Calculated properties

Compound  Space group  Case  experiment  Method  Valence band maximum below the vacuum level [eV]
tetragonal KLi2VS4  I-42m  (100) slab  -  r2SCAN  6.29
monoclinic RhSnBr5  P21  (10-1) slab  -  r2SCAN  6.72
CsZnScTe3  Cmcm  (010) surface  -  r2SCAN  2.30
hexagonal Ba3O2(O2)  P63mc  (11-20) slab  -  r2SCAN  3.04
orthorhombic GeSi3C4  Pmn21  (010) slab  -  r2SCAN+rVV10  5.59
orthorhombic In2Cr3O12  Pbcn  (100) slab, no spin  -  r2SCAN  8.13
CaInPTe  P63mc  (10-10) surface  -  r2SCAN+rVV10  4.72
SrMgSiO4  Pnma  (010) surface  -  r2SCAN  3.38
scheelite-type CaMoO4  -  (001) slab  -  r2SCAN  7.73
La2NSeF  P21/m  (100) surface  -  r2SCAN  4.39
rhombohedral CaZrN2  R-3m  (10-14) slab  -  r2SCAN  3.44
tetragonal CuAl3PN5  P-421m  (103) slab  -  r2SCAN  4.40
Y3TaO7  C2221  (101) surface  -  r2SCAN  6.43
Li2MgNi3O8  P4332  (100) surface, no spin  -  r2SCAN  5.95
monoclinic Na4B2O5  C2/c  (111) slab  -  r2SCAN  4.19
anatase TiO2  I41/amd  (101) slab  ionisation energy 8.07 eV ((101) face, photoelectron spectroscopy)  r2SCAN+rVV10  7.75